Calculations on tungstenite (tungsten(IV) sulfide) (P63/mmc) (uniaxial [11-20] strain of -2.25%, laterally clamped) with r²SCAN+D3(BJ) (remark: without LO-TO splitting) yield a top zone-centre optical mode of 450 cm^-1. Experimentally, WS2 (P63/mmc) has a highest zone-centre phonon of 438 cm⁻¹ (at 300 K, by infrared reflectance, on a pressed pellet).
With GW (G0W0@PBE), we obtain for InSc2N3 (P-3m1) a theoretical E_gap of 2.05 eV.
With PBEsol, we obtain for Heusler AlRu2Ti (Fm-3m) an E_form of -0.74 eV/atom.
Calculations on SnCSi2O8 (C2) ((001) plane strained biaxially by -0.75%) with PBE yield an E(ε) − E(0) of 0.492 meV atom⁻¹ and an average in-plane normal stress (+ tensile, − compressive) of -0.475 GPa.